Calculated properties

RPBE predicts that hexagonal lanthanum oxysulfide (space group No. 164) (+0.75% biaxial strain parallel to (0001)) has an atomic volume of 20.8 Å^3/atom. Measurements on unstrained La2O2S (P-3m1) find a volume of 19.70 Å³/atom (diffraction).